First-principles data

## TaTi2Se6 (#12)
r2SCAN+D3(BJ) results
unit-cell edge length a: 16.18 Å
lattice parameter b: 3.519 Å
cell length c: 7.479 Å
mass density: 6.161 g/cc
mean distance to the closest neighbouring atom: 2.551 Å
β (conventional cell): 108.1 °

## Rh3Co13 (#35), under biaxial strain of +2% in the (010) plane
DFT-PBEsol results
unit-cell edge length a: 5.161 Å
lattice parameter b: 7.949 Å
cell length c: 8.847 Å
mass density: 9.834 g/cc
mean distance to the closest neighbouring atom: 2.464 Å
shortest Rh–X distance (X in the first shell): 2.479 Å

## tetragonal scheelite BVO (#88)
DFT-HSE06 results
unit-cell edge length a: 5.110 Å
cell length c: 11.63 Å
mass density: 7.083 g/cc
mean distance to the closest neighbouring atom: 1.830 Å
shortest O–X distance (X in the first shell): 1.710 Å
maximum distance from O to its first-shell neighbors: 1.710 Å
measured: a = 5.147, c = 11.722 Å (tetragonal scheelite type); BiVO4 (pucherite, Pbcn): density = 6.57 g/cm³ (calculated from X-ray cell)

## xenon (Xe) (#194)
HSE06+D3 results
unit-cell edge length a: 4.677 Å
cell length c: 7.633 Å
mass density: 3.015 g/cc
mean distance to the closest neighbouring atom: 4.675 Å
shortest Xe–X distance (X in the first shell): 4.675 Å
maximum distance from Xe to its first-shell neighbors: 4.677 Å
measured: Xe (P63/mmc): a = 4.34 Å (film, 26 K); Xe (fcc, Fm-3m): density = 3.78 g/cm³ (4 K)

## Sc2Hf5ZrN8 (#139), at 6 GPa
DFT-r2SCAN results
unit-cell edge length a: 6.342 Å
cell length c: 8.968 Å
mass density: 10.92 g/cc
mean distance to the closest neighbouring atom: 2.229 Å
shortest Sc–X distance (X in the first shell): 2.242 Å
maximum distance from Sc to its first-shell neighbors: 2.242 Å

## NbMo7 (#123)
DFT-r2SCAN results
unit-cell edge length a: 4.480 Å
cell length c: 6.354 Å
mass density: 9.957 g/cc
mean distance to the closest neighbouring atom: 2.741 Å
shortest Mo–X distance (X in the first shell): 2.737 Å
maximum distance from Mo to its first-shell neighbors: 2.755 Å

## Gd3Cu3Ga8 (#71)
PBE+U results
unit-cell edge length a: 4.271 Å
lattice parameter b: 9.563 Å
cell length c: 12.49 Å

## Pb4S3Se (#25)
r2SCAN+rVV10 results
unit-cell edge length a: 4.174 Å
lattice parameter b: 4.311 Å
cell length c: 11.83 Å
mass density: 7.831 g/cc
mean distance to the closest neighbouring atom: 2.717 Å

## Ti4RuCo4Ni (#123)
DFT-r2SCAN results
unit-cell edge length a: 3.015 Å
cell length c: 13.91 Å
mass density: 7.708 g/cc
mean distance to the closest neighbouring atom: 2.516 Å
shortest Ru–X distance (X in the first shell): 2.636 Å
maximum distance from Ru to its first-shell neighbors: 3.015 Å

## CoAuAgIn (#119), at 6 GPa
DFT-PBEsol results
unit-cell edge length a: 4.500 Å
cell length c: 6.085 Å
mass density: 12.90 g/cc
mean distance to the closest neighbouring atom: 2.716 Å
shortest In–X distance (X in the first shell): 2.716 Å
maximum distance from In to its first-shell neighbors: 3.182 Å

## TeP2O6F2 (P-3)
HSE06+D3 results
unit-cell edge length a: 5.212 Å
cell length c: 6.812 Å
mass density: 3.352 g/cc
mean distance to the closest neighbouring atom: 1.574 Å
shortest O–X distance (X in the first shell): 1.512 Å
maximum distance from O to its first-shell neighbors: 1.512 Å

## KAs4N3O6 (#191)
r2SCAN+D3(BJ) results
unit-cell edge length a: 5.227 Å
cell length c: 9.314 Å
mass density: 3.592 g/cc
mean distance to the closest neighbouring atom: 1.755 Å
measured: a = 5.242, c = 9.486 Å (single crystal, 45 K, synchrotron single-crystal X-ray diffraction)